Computed values

K2Pd(CN)4 (C2/m)
functional: HSE06
calculated electronic band gap: 5.58 eV

CaMgPt₂O₆ (C2/m)
functional: r2SCAN
mass density: 6.97 g/cc
energy relative to competing phases: 26 meV/atom
cohesive energy (E_coh): 4.90 eV atom⁻¹

SnNbCl₇ (Cm)
functional: r2SCAN+rVV10
ΔH_f: -1.41 eV atom⁻¹

tellurium diiodide (C2/m)
functional: r2SCAN+rVV10
magnetic moment per atom: 0.00 μ_B/atom

Sc₂UO₆ (P3̄1m)
functional: r2SCAN, of the electrons alone, at long wavelengths
optical index n: 2.307
birefringence: 0.004

high-pressure rhombohedral chlorate of potash
functional: r2SCAN
ω_max(Γ) without LO-TO splitting: 945 cm^-1
wavenumber of the most intense Raman band in the 120–400 cm⁻¹ region: 151 cm^-1
Raman scattering efficiency of the strongest peak in the 120–400 cm⁻¹ range: 60.5 10⁻⁹ per cm and steradian
total Raman scattering efficiency in the 120–400 cm⁻¹ range (excluding LO modes): 65.2 10⁻⁹ per cm and steradian
Raman area ratio A_peak/A_total (strongest peak within 120–400 cm⁻¹ over full spectrum): 21 %
measured: KClO3 (P21/m): highest zone-centre phonon 982 cm⁻¹ (Raman)

Tl2AgCuS2 (Pccm)
functional: r2SCAN, of the electrons alone, at long wavelengths
optical index n: 3.501
birefringence: 0.540

Sr₂GaNbO₆ (I4/m)
functional: r2SCAN
mass density: 5.88 g/cc
energy relative to competing phases: -28 meV/atom
cohesive energy (E_coh): 5.97 eV atom⁻¹

AuAl₉ (Cmcm)
functional: r2SCAN
magnetic moment per atom: 0.00 μ_B/atom

BaCdPF (P4/nmm)
functional: HSE06
magnetic moment per atom: 0.00 μ_B/atom

Fe3Sn2Ge (P6/mmm)
functional: PBEsol
phonon-limited electrical resistivity at 300 K in the lowest-resistivity direction: 9.96 μΩ cm
average transport spin polarization P (phonon scattering only): 38 %
abs(mean current spin polarization), e–ph scattering only: 38 %
max. current spin polarization P_max over all directions (e–ph scattering only): 50 %

Cs₂AgPS₄ (C2)
functional: r2SCAN+rVV10
magnetic moment per atom: 0.00 μ_B/atom

lithium tetrachlorozincate (I4̄2m)
functional: r2SCAN
d_h: 0.0 pC/N
highest piezoelectric charge constant in shear: 22.5 pC/N
largest squared coupling factor of the thickness-shear mode: 6.8 %

In₃Ta₃O₆(BO₃)₂ (P31m)
functional: r2SCAN
calculated minimum direct band gap: 2.08 eV

CaCuZnP₂ (P2/m)
functional: r2SCAN+rVV10
mass density: 4.29 g/cc
cohesive energy (E_coh): 3.71 eV atom⁻¹
total DOS at the Fermi energy: 0.522 per eV per atom

ordered K₀.₅₂Na₀.₄₈Cl (C2/m)
functional: r2SCAN+rVV10
magnetic moment per atom: 0.00 μ_B/atom